{"compound": "rock-salt LiBr", "space_group": "Fm-3m", "method": "PBE0@PBE", "calculated min. direct gap [eV]": 7.072, "observed": "band gap 7.95 eV (NaCl structure)"}
{"compound": "defect chalcopyrite mercury gallium selenide", "system": "(001) in-plane biaxial strain of +1%", "method": "PBE0@PBE", "calculated min. direct gap [eV]": 2.421, "observed": "unstrained HgGa2Se4 (thiogallate, I-4): smallest direct gap 1.95 eV (300 K, optical)"}
{"compound": "rutile MgF2", "space_group": "P42/mnm", "system": "-3.6% biaxial strain in the (001) plane", "method": "hybrid DFT (HSE06)", "calculated min. direct gap [eV]": 9.594, "observed": "unstrained MgF2 (P42/mnm): band gap 12.0 eV"}
{"compound": "cristobalite-type boron phosphate", "system": "(001) in-plane biaxial strain of -1%", "method": "PBE+D3(BJ)", "calculated min. direct gap [eV]": 7.654}
{"compound": "rutile HfO2", "space_group": "P42/mnm", "method": "PBEsol+U", "calculated min. direct gap [eV]": 3.839, "observed": "HfO2 (monoclinic, P21/c): smallest direct gap 5.61 eV (powder, 300 K, diffuse reflectance)"}
{"compound": "Nb2O5", "space_group": "P21/m", "system": "+2.4% uniaxial strain along [100]", "method": "HSE06@PBE", "calculated min. direct gap [eV]": 4.731, "observed": "unstrained Nb2O5 (orthorhombic, Pbam): band gap 3.5 eV"}
{"compound": "Ba2ZrTiO6", "space_group": "P4mm, No. 99", "system": "[100] axis strained uniaxially by +2%", "method": "GW (G0W0@PBE)", "calculated min. direct gap [eV]": 4.081}
{"compound": "MgCd3Se2Te2", "space_group": "P3m1, No. 156", "method": "DFT-PBEsol", "calculated min. direct gap [eV]": 0.346}
{"compound": "Mg5Se2Te3", "space_group": "Cm", "method": "r²SCAN+D4", "calculated min. direct gap [eV]": 2.831}
{"compound": "calcium fluoride (CaF2)", "space_group": "Pmc21, No. 26", "method": "PBE0@PBE", "calculated min. direct gap [eV]": 9.904, "observed": "CaF2 (Fm-3m): smallest direct gap 12.1 eV (far-UV reflectance)"}
{"compound": "defect chalcopyrite ZnGa2S4", "space_group": "I-4", "system": "+1% biaxial strain in the (001) plane", "method": "HSE06@PBE", "calculated min. direct gap [eV]": 3.396}
{"compound": "YSc2InN4", "space_group": "P2/m, No. 10", "system": "(001) in-plane biaxial strain of +3.6%", "method": "hybrid DFT (HSE06)", "calculated min. direct gap [eV]": 1.763}